DFT results

TaMoC (P4/nmm) by r2SCAN meta-GGA => reflectance (450 nm) 50 %, reflectance (550 nm) 57 %, reflectance (633 nm) 56 %, reflectance (650 nm) 56 %
tetragonal NaCuTe (No. 129) by r2SCAN meta-GGA => gap slope with pressure 94.6 meV/GPa, calculated gap slope with log volume -3.51 eV, calculated least direct gap slope with log volume -3.51 eV, hydrostatic bulk modulus 37.1 GPa
hexagonal BaAgBi (No. 187) by r2SCAN+rVV10 => volume 33.1 Å³/atom; vs observed: BaAgBi (P63/mmc): volume 32.17 Å³/atom (293 K, diffraction)
orthorhombic Fe2Co (No. 65) by r2SCAN meta-GGA => field gradient Vzz (Co) -1.49 ×10²¹ V/m², field gradient's asymmetry (Co) 0.03, quadrupole coupling size (Co) 15.1 MHz, highest NQR line (Co) 3.24 MHz